Simulation summary

We ran r2SCAN-L on t-Na3SbS4 (remark: without LO-TO splitting) and found that its highest optical phonon frequency at Γ is 384 cm^-1.
As measured, Co2Al5 (P63/mmc) has a = 7.672, c = 7.605 Å. We ran optB88-vdW on Co2Al5 (space group P63/mmc) and found that its cell length a is 7.671 Å and its unit-cell edge length c is 7.574 Å.
As measured, MgAl2O4 (Fd-3m) has a bulk modulus of 192 GPa (spinel, 298 K). When MgAl2O4 spinel is calculated with rVV10, the bulk modulus B is 181 GPa.
We ran HLE17 on SrMgSnSe4 (space group Fdd2, #43) (structure relaxed with r2SCAN+rVV10) and found that its calculated minimum direct band gap is 2.32 eV.
As measured, MgFe2O4 (spinel, Fd-3m) has a saturation moment per atom of 0.157 μB (0 K). We ran vdW-DF3-opt2 on MgFe2O4 (space group Imma, #74) and found that its net spin moment is 0.0 Bohr magnetons per atom.
We ran PBE on BaGa2Ge2O8 (space group P2_1/c, #14) (remark: of the electrons alone, at long wavelengths) and found that its refraction index is 1.75 and its double refraction is 0.0274.
As measured, EuIr2Si2 (I4/mmm) has a = 4.084, c = 10.111 Å (300 K, synchrotron powder diffraction). We ran PBEsol on EuIr2Si2 (space group I4/mmm) and found that its cell length a is 4.068 Å and its unit-cell edge length c is 10.073 Å.
We ran BLYP on Sr2Nb2O7 (space group Cmc2_1, #36) and found that its high-frequency dielectric constant ε_∞ is 4.51.